DFT results

r2SCAN predicts that trigonal ordered Ga0.75Al0.25P0.25As0.75 (space group P3m1) has an average volume per atom of 22.1 Å³/atom.
r2SCAN gives tetragonal O3PbTi (+2% uniaxial strain along [100]) an average volume per atom of 13.1 Å³/atom. In the lab, unstrained O3PbTi (P4mm) shows a volume of 12.66 Å³/atom (90 K, diffraction).
OFR2 predicts that trigonal ordered TiS0.5SeTe0.5 (space group P3m1) has a mean density of states in a window of roughly ±0.2 eV centred on EF of 0.344 states/eV per atom.
SCAN+rVV10 gives Zr3Ga (space group Pm-3m) an average volume per atom of 20.2 Å³/atom.
HSE06 gives tetragonal HgTa5 (space group P4/mmm) (remark: without LO-TO splitting) a highest phonon wavenumber at q = 0 (without LO–TO splitting) of 165 1/cm.
HSE03 predicts that orthorhombic ordered Hf0.5Ti0.5NiW (space group Imm2) has an average volume per atom of 15.4 Å³/atom.
PBEsol predicts that tetragonal IrNb (space group P4/mmm) has a mean density of states in a window of roughly ±0.2 eV centred on EF of 0.804 states/eV per atom and a mean Fermi velocity ⟨vF⟩ of 6.222 10⁵ m/s.
PBEsol gives rhombohedral ordered Cd0.5Hg0.5Se0.25Te0.75 (space group R3m) an isotropic shear modulus μ (Hill approximation) of 13.80 GPa, a Hill-averaged Young's modulus of 37.42 GPa, a single-crystal elastic constant C11 of 65.86 GPa, a single-crystal elastic constant C12 of 33.98 GPa, a single-crystal elastic constant C13 of 29.90 GPa and a single-crystal elastic constant C33 of 70.34 GPa.
MS-B86bl gives cubic AsRuTa (space group F-43m) a calculated lowest direct bandgap of 0.970 eV.
r2SCAN gives orthorhombic Ni3S (space group Cmcm) (+1.5% biaxial strain in the (001) plane) a lattice constant a of 6.766 Å, a cell parameter along the b axis of 5.014 Å, a lattice parameter c of 5.483 Å, a mass density of 7.432 g cm⁻³, a mean nearest-neighbour distance of 2.154 Å and a distance from nickel to the closest atom in its first coordination shell of 2.125 Å.
HSE06 predicts that MgSO4 (space group I-4) (-1% uniaxial strain along [001]) has a lattice constant a of 5.271 Å, a lattice parameter c of 7.577 Å, a mass density of 1.898 g cm⁻³, a mean nearest-neighbour distance of 1.536 Å, a distance from oxygen to the closest atom in its first coordination shell of 1.458 Å and a distance from O to its farthest first-shell neighbor of 1.458 Å. Experiment gives unstrained MgSO4 (orthorhombic, Cmcm) a density of 2.96 g/cm³.
PBEsol gives monoclinic FSZn (space group C2) a one-third of the trace of the high-frequency dielectric tensor of 3.408 and a zero-frequency electronic refractive index (directional average) of 1.846.
HSE06 gives trigonal C3V5W (space group P3m1) (on the lattice of Nb5WC3) (remark: doubtful: this method may have relaxed the cell to another structure than the given one) a mean density of states in a window of roughly ±0.2 eV centred on EF of 0.364 states/eV per atom.
PBEsol+D3(BJ) predicts that tetragonal Bi2KMg4Sb (space group P4/mmm) (+1.6% uniaxial strain along [001]) has a strain energy of 1.022 meV atom⁻¹ and a stress along the uniaxial loading direction (positive for tension) of 0.704 GPa.
r2SCAN gives monoclinic AlO4Ru (space group P21/c) a net spin moment of 0.46 Bohr magnetons per atom.
r2SCAN gives tetragonal Au5Li (space group P4/mmm) (remark: without LO-TO splitting) a highest phonon wavenumber at q = 0 (without LO–TO splitting) of 369 1/cm.
AM05 predicts that trigonal ordered Hf0.5Ti0.5SiC2 (space group P3m1) has a direction-averaged hole mass mh (harmonic mean) of 1.840 m0.
r2SCAN gives monoclinic MgSeTeY (space group Cm) a mean density of states in a window of roughly ±0.4 eV centred on EF of 0.468 states/eV per atom and a Γ-point frequency of the computational cell's topmost phonon branch of 217.2 1/cm.
HSE06 gives Ti2Ag (space group I4/mmm) (-1.5% uniaxial strain along [001], other dimensions held) (remark: without LO-TO splitting) a highest phonon wavenumber at q = 0 (without LO–TO splitting) of 318 1/cm.
PBEsol predicts that tetragonal Al5CoLa (space group P4/mmm) (at 1.5 GPa) (remark: without LO-TO splitting) has a highest phonon wavenumber at q = 0 (without LO–TO splitting) of 382 1/cm.
HSE06 predicts that LiAg2Ga3O6 (space group C2/m) has a calculated lowest direct bandgap of 2.581 eV.
MACE-MPA-0 (machine-learned potential) predicts that orthorhombic Cu2In (space group Cmcm) has an average volume per atom of 15.5 Å³/atom.
PBEsol predicts that MgB2GeN4 (space group I-42m) (+1.2% uniaxial strain along [100]) has an average volume per atom of 8.5 Å³/atom.
PBEsol predicts that Cu2SiS3 (space group Cmc21) has a calculated band gap of 1.21 eV. When Cu2SiS3 (phase not stated) is measured, the band gap is 2.56 eV.
vdW-DF2 gives trigonal Al4As3B2N3 (space group P3m1) a calculated band gap of 0.00 eV.
optB88-vdW+U+SOC predicts that tetragonal Ca3GaZn2 (space group P4/mmm) has a mean density of states in a window of roughly ±0.4 eV centred on EF of 0.592 states/eV per atom.
PET-OMAD-S (machine-learned potential) predicts that triclinic AlPS2SeTe (space group P1) has an average volume per atom of 25.4 Å³/atom.
rev-vdW-DF2 gives monoclinic TeTi5 (space group C2/m) (remark: doubtful: it includes the strain energy of another functional's geometry) a heat of formation of -0.18 eV atom⁻¹.
rVV10+SOC predicts that trigonal S2Se4Sn2V (space group P3m1) has a mean density of states in a window of roughly ±0.2 eV centred on EF of 0.493 states/eV per atom, a maximum local spin moment of 1.431 Bohr magnetons and a maximum magnitude of the site-projected orbital moment of 0.038 Bohr magnetons.
rigid-ion Morse (force field) gives tetragonal MgO3Zn2 (space group I-4m2) (-2% biaxial strain in the (001) plane) a strain energy of 2.434 meV atom⁻¹ and a half-trace of the in-plane stress tensor (compression negative) of -1.734 GPa.
r2SCAN predicts that tetragonal Al2InN3 (space group I-4m2) (at 5 GPa) has a volume change of -2.528 %.
GW (G0W0 from r²SCAN) predicts that tetragonal KLiSe2Zn (space group I-4m2) has a calculated lowest direct bandgap of 3.434 eV.